Computed values

hexagonal GaBNAs (space group P-6m2, No. 187), at the lattice parameters of GaBNP
functional: PBEsol
theoretical band gap: 0.62 eV

hexagonal niobium nitride NbN (space group P63mc, No. 186)
functional: PBE
lattice parameter a: 3.187 angstrom
c lattice constant: 6.010 angstrom
crystallographic density Dx: 6.718 g/cc
avg. NN distance rNN: 1.982 angstrom
observed: NbN (cubic, Fm-3m): density = 8.47 g/cm³ (298 K)

tetragonal ordered Ga0.5Al0.5P (space group P-4m2, No. 115), ε_biax = +2% in the (001) plane
functional: revPBE
average volume per atom: 21.9 Å^3/atom

orthorhombic strontium ruthenium oxide SrRuO3 (space group Imma, No. 74)
functional: PBE
density of electronic states g(E) within roughly 0.4 eV on either side of the Fermi level: 0.481 states/eV per atom
spin polarization near EF: -28.37 %
maximum local spin moment: 1.252 Bohr magnetons
observed: SrRuO3 (Pnma): ordered moment = 1.4 μB (for Ru, neutron powder diffraction)

cubic ScB3N4 (space group P-43m, No. 215)
functional: PBEsol
average volume per atom: 7.7 Å^3/atom

trigonal InBNP (space group P3m1, No. 156)
functional: MACE-MPA-0 (machine-learned potential)
C44: 27.48 GPa
polycrystalline Poisson's ratio ν (Hill average): 0.283
longitudinal acoustic velocity (polycrystalline average): 5.067 km/s
aggregate shear-wave velocity VS: 2.786 km/s
Debye temperature (elastic): 381.7 K

trigonal calcium magnesium arsenide CaMg2As2 (space group P-3m1, No. 164), ε_biax = -0.8% in the (0001) plane
functional: GW (G0W0 from PBE)
theoretical lowest direct band-gap energy E_dir: 2.454 eV

trigonal Cd3SeTe2 (space group P3m1, No. 156)
functional: bond-order (force field)
remark: without LO-TO splitting
ω_max(Γ): 211 cm^-1

monoclinic Ag2CO3, ε_biax = +4.5% in the (100) plane
functional: PET-OMAD-S+D3(BJ) (machine-learned potential)
elastic strain energy: 20.35 meV/atom
mean biaxial stress (tension positive): 5.821 GPa

rhombohedral cobalt palladium silicide Co3PdSi4 (space group R3, No. 146), at 8 GPa
functional: PET-OMat-S (machine-learned potential)
average volume per atom: 11.3 Å^3/atom

TiMo3Ge8 (space group Pm), -3% uniaxial strain along [100], other dimensions held
functional: PBE
density of electronic states g(E) within roughly 0.4 eV on either side of the Fermi level: 0.359 states/eV per atom

monoclinic indium gallium aluminum arsenide InGa2AlAs4 (space group Pm, No. 6), +2.4% strain applied along the [010] axis
functional: GW (G0W0 from PBE)
theoretical band gap: 1.12 eV

orthorhombic FeSbO4 (space group F222, No. 22)
functional: MACE-MPA-0 (machine-learned potential)
average volume per atom: 13.0 Å^3/atom

Mg4Zr2SnSiN8 (space group P1)
functional: PBE
theoretical lowest direct band-gap energy E_dir: 2.643 eV

orthorhombic In4NAs2Sb (space group Pmm2, No. 25)
functional: AM05
density of electronic states g(E) within roughly 0.2 eV on either side of the Fermi level: 0.138 states/eV per atom

Ca2TiZrO6 (space group P4/mmm)
functional: HSE06
theoretical band gap: 3.90 eV